Yb3LuNiCu3Sn4 (space group Pmc21) was studied in DFT-r2SCAN, where its average volume per atom equals 20.7 Å^3/atom.
Ti4Ta2C5 (space group C2/m) was studied in DFT-r2SCAN, where its average volume per atom equals 11.4 Å^3/atom.
BaPbTeSe (space group P4mm) was studied in r2SCAN+rVV10, where its average volume per atom equals 36.6 Å^3/atom.
Within DFT-r2SCAN, Nb3S5 (space group P42/n) is found to have an average volume per atom of 18.9 Å^3/atom.
Ir2Nb4N3 (space group R3m) was studied in DFT-r2SCAN, where its average volume per atom equals 12.4 Å^3/atom.
Within DFT-r2SCAN, Ti8Ga2C4Sb3 (space group R3m) is found to have an average volume per atom of 17.0 Å^3/atom.
Within DFT-r2SCAN, Ba2SrCaZr2Nb2O12 (space group R-3) is found to have an average volume per atom of 14.4 Å^3/atom.
Within DFT-r2SCAN, Mg3Hf4NbN8 (space group P-4m2) is found to have an average volume per atom of 11.1 Å^3/atom.
Within DFT-PBEsol, fergusonite LaNbO4 (space group C2/c) is found to have an average volume per atom of 13.6 Å^3/atom. Measurements on it find a volume of 13.95 Å³/atom (diffraction).
Within r2SCAN+rVV10, In2TeSe5 (space group R3m) is found to have an average volume per atom of 27.5 Å^3/atom.
Ni2PtIrO8 (space group Cmmm) was studied in r2SCAN+U, where its average volume per atom equals 10.4 Å^3/atom.
In2BiSb (space group I-42d) was studied in r2SCAN+rVV10, where its average volume per atom equals 36.2 Å^3/atom.